* CdZnO₂ [#160]: PBE length of lattice vector a 3.421 Å, lattice constant c 17.21 Å, density ρ 5.992 g/cc, average nearest-neighbor distance 2.046 Å, shortest interatomic distance d_min 1.964 Å
* Nb₃W₂C₂N₃ [#156]: PBE length of lattice vector a 2.946 Å, lattice constant c 14.40 Å
* akimotoite (MgSiO3) [R-3]: PBEsol length of lattice vector a 4.748 Å, lattice constant c 13.58 Å, density ρ 3.773 g/cc, average nearest-neighbor distance 1.818 Å, average distance from Si to its 6 nearest neighbors 1.803 Å [expt.: a = 4.729, c = 13.559 Å (diffraction), density = 3.81 g/cm³ (ilmenite)]
* corundum vanadium sesquioxide, Hf substituting for vanadium (Hf(V)), 12.5% Hf doping: PBEsol length of lattice vector a 4.908 Å, lattice constant c 14.20 Å, average of the 6 shortest interatomic distances from the doping site 2.077 Å, lattice volume change on a per-atom basis 5.071 %
* CoAg [#187]: PBEsol length of lattice vector a 2.665 Å, lattice constant c 4.479 Å, density ρ 10.05 g/cc, average nearest-neighbor distance 2.665 Å, shortest interatomic distance d_min 2.665 Å
* ZnTe [F-43m]: PBEsol length of lattice vector a 6.068 Å, density ρ 5.738 g/cc, average nearest-neighbor distance 2.627 Å, average distance from Zn to its 4 nearest neighbors 2.627 Å [expt.: a = 6.101 Å, density = 5.51 g/cm³ (300 K)]
* Pt3S2Se4 [P-3m1], I substituting for Se (site 2 of 2), 1 in 16: PBE+D3(BJ) length of lattice vector a 3.714 Å, lattice constant c 14.58 Å, average of the 3 shortest interatomic distances from the doping site 2.694 Å, lattice volume change on a per-atom basis 2.237 %
* Pb₂SnSe₃ [#164]: PBEsol length of lattice vector a 4.273 Å, lattice constant c 10.49 Å, density ρ 7.706 g/cc, average nearest-neighbor distance 3.012 Å, shortest interatomic distance d_min 2.982 Å
* chalcopyrite InGaP₂, Al substituting for Ga (AlGa), substitution level 1/8: PBEsol length of lattice vector a 5.672 Å, lattice constant c 11.23 Å, average of the 4 shortest interatomic distances from the doping site 2.368 Å, lattice volume change on a per-atom basis 0.153 %
* SnGe₂SeTe₂ [#156], Cl substituting for Se (ClSe), substitution level 1/4: PBE length of lattice vector a 4.251 Å, lattice constant c 11.00 Å, average of the 6 shortest interatomic distances from the doping site 3.110 Å, lattice volume change on a per-atom basis 0.919 %
* r-BN [R3m]: rev-vdW-DF2 length of lattice vector a 2.511 Å, lattice constant c 9.713 Å [expt.: a = 2.504, c = 10 Å (r-BN, 298 K, X-ray structural analysis)]
* CdZn₂S₂Te [#156], Cl substituting for S (ClS) (site 1 of 4), substitution level 1/12: PBEsol length of lattice vector a 4.084 Å, lattice constant c 20.10 Å, average of the 4 shortest interatomic distances from the doping site 2.720 Å, lattice volume change on a per-atom basis 2.261 %
* MgAu₂TiGe₂ [#160], Si substituting for Ge (SiGe) (10-fold site), substitution level 1/8: PBEsol length of lattice vector a 4.279 Å, lattice constant c 21.19 Å, average of the 10 shortest interatomic distances from the doping site 2.866 Å, lattice volume change on a per-atom basis -0.621 %
* YBi₂O₄Cl [#123], Cd substituting for Bi (CdBi), 25% Cd doping: r²SCAN length of lattice vector a 3.878 Å, lattice constant c 8.832 Å, lattice volume change on a per-atom basis -0.878 %
* Bi₄AsTe₄Br [#12]: PBE+D3(BJ) length of lattice vector a 19.80 Å, b-axis length 4.305 Å, lattice constant c 7.526 Å, density ρ 7.822 g/cc, average nearest-neighbor distance 3.046 Å, angle β between the conventional lattice vectors a and c 96.52 deg
* FeCo₂Pt₃ [#123]: PBEsol length of lattice vector a 2.663 Å, lattice constant c 11.06 Å, density ρ 16.06 g/cc, average nearest-neighbor distance 2.631 Å, shortest interatomic distance d_min 2.624 Å